r2SCAN gives YNb3O6 (Immm) an atomic volume of 12.3 Å^3/atom.

Measurements on PtLi (P-6m2) find a volume of 13.62 Å³/atom (diffraction). r2SCAN predicts that PtLi (Fd-3m) has an atomic volume of 14.2 Å^3/atom.

r2SCAN+U gives Mn4ZnO5 (I-4) a computed E_g (direct) of 0.97 eV.

PBE gives LaBaTe2 (P63/mmc) a computed energy band gap of 0.00 eV.